First-principles data

Experimentally, CuCN2 (Cmcm) has a volume of 10.86 Å³/atom (diffraction). DFT (PBEsol) gives CuCN2 (Cmcm) an average volume per atom of 9.9 A^3/atom. HSE06 hybrid DFT predicts that Lu2NBi (P4/nmm) (on the lattice of La2NBi) has a DOS within ~0.2 eV of E_F of 0.033 states/eV per atom. optB86b-vdW predicts that VPdNi intermetallic (P-6m2, No. 187) has an average volume per atom of 12.8 A^3/atom. MACE-MPA-0 (machine-learned potential) gives NiB4 (R-3m) (+2% biaxial strain in the (0001) plane, other dimensions held) an energy difference ΔE with respect to the unstrained lattice of 8.330 meV per atom and a half-trace of the in-plane stress tensor (compression negative) of 8.701 GPa. vdW-DF2 predicts that InAlMo2O8 (indium aluminum molybdenum oxide) (P-3m1, No. 164) has a theoretical E_g (direct) of 3.212 eV. DFT (PBEsol) predicts that Ag2H6N2IBr (Pm) has an average volume per atom of 14.9 A^3/atom. r2SCAN meta-GGA predicts that Sc3NiGa3Si2 (scandium nickel gallium silicide) (P-62m, No. 189) has a room-temperature resistivity of 32.0 uOhm cm. GW (G0W0@HSE06) gives SrZnSi2N4 (I-4) a theoretical electronic band gap of 3.58 eV.